Computed values

Li4TeO5 (P-1), biaxially strained by -3% in the (010) plane by PBEsol -> harmonic mean of the directional hole effective masses 1.886 m_e, E_strained − E_unstrained 10.90 meV/atom, mean in-plane stress (negative in compression) -6.157 GPa
Cd3Se2Te (Cmc21) by PBEsol -> lattice parameter along the a axis 4.401 Å, b 22.86 Å, c-axis length 7.187 Å, density ρ 5.721 g/cm3, avg. NN distance rNN 2.665 Å, minimum first-shell distance around Cd 2.633 Å
CdPbSe2 (P-4m2) by PBEsol -> harmonic mean of the directional hole effective masses 0.642 m_e
TiNbCo2 (Pmm2) by SevenNet-0 (machine-learned potential) -> lowest optical phonon frequency at Γ (imaginary shown as negative) 33.23 cm-1
ordered AlSe0.5S0.5, nanosheet, isotropic in-plane strain of +1% by r²SCAN (remark: without LO-TO splitting) -> ω_max(Γ) 474 cm-1
CsO (P-62m) by WC -> calculated band gap 2.0 eV
M'-YTaO4, Pc before optimization by PBEsol -> relative energy E_rel (reference: P2/c structure) -0.01 meV/atom
1T-PtSe2, biaxially strained by +1.2% in the (0001) plane by PBE+D3(BJ) -> strain perpendicular to the (0001) plane -1.589 %
ordered Al0.5Ga1.5O3 (Cm) by PBEsol -> calculated band gap 2.4 eV; vs experiment: Al0.5Ga1.5O3 (alloy, monoclinic beta, C2/m): band gap = 5.15 eV (film, XPS energy loss onset)
Sn3PbTe4 (Pm-3m) by PBEsol -> mean atomic volume 32 Å^3/atom
ordered Ge0.875Sn0.125 (P3m1) by PBEsol -> lattice parameter along the a axis 4.084 Å, c-axis length 13.44 Å, density ρ 5.367 g/cm3, avg. NN distance rNN 2.484 Å
InVP2Br2 (P-6m2), lattice fixed to that of InVP2I2 by LDA -> average DOS within approximately ±0.2 eV of the Fermi level 0.728 states/eV per atom
GeHf3O8 (C2) by PBEsol -> ⟨d⟩ from the Hf site to its 4 NNs 1.932 Å
MoIr2Si6 (P-3m1), at 5 GPa by r²SCAN -> average DOS within approximately ±0.2 eV of the Fermi level 0.301 states/eV per atom
BiVO2Se2 (Cmmm) by PBE -> net magnetization 0.1 μ_B/atom
SnO2 (C2/c) by LDA -> mean atomic volume 16 Å^3/atom; vs experiment: SnO2 (P42/mnm): volume = 11.91 Å³/atom (diffraction)
TiVMoN3 (P3m1), P = 2 GPa by PBEsol -> lattice parameter along the a axis 2.914 Å, c-axis length 7.458 Å, density ρ 7.169 g/cm3, avg. NN distance rNN 2.067 Å, minimum first-shell distance around V 2.011 Å, maximum first-shell bond length around vanadium 2.087 Å
rock-salt GeSe (Fm-3m) by PBEsol -> vL (polycrystal) 4.763 km/s, polycrystalline transverse sound velocity 2.913 km/s, elastic Debye temperature θD 344.3 K
HfZrNb2N4 (P2/m), -0.8% biaxial strain in the (001) plane by PBEsol -> lattice parameter along the a axis 5.394 Å, b 3.125 Å, c-axis length 5.489 Å, density ρ 9.726 g/cm3, avg. NN distance rNN 2.210 Å, minimum first-shell distance around Hf 2.202 Å
Co6PtNi (P-6m2) by EAM (force field) -> lowest optical phonon frequency at Γ (imaginary shown as negative) 102.2 cm-1
InN (P63/mmc) by rev-vdW-DF2 -> bulk modulus B 150 GPa; vs experiment: InN (wurtzite, P63mc): bulk modulus = 125.5 GPa (X-ray diffraction)
Mn2CoAgSb2 (R3m) by PET-OMat-S (machine-learned potential) -> Voigt–Reuss–Hill shear modulus 31.06 GPa, Hill-averaged Young's modulus 83.34 GPa, elastic constant C11 127.2 GPa, elastic constant C12 72.50 GPa, elastic constant C13 63.70 GPa, elastic constant C33 134.5 GPa
B2NP (R3m), +1% biaxial strain in the (0001) plane by PBE -> lowest optical phonon frequency at Γ (imaginary shown as negative) 295.9 cm-1
Y2Sc3N5 (R-3m) by SevenNet-l3i5 (machine-learned potential) -> lowest optical phonon frequency at Γ (imaginary shown as negative) 94.95 cm-1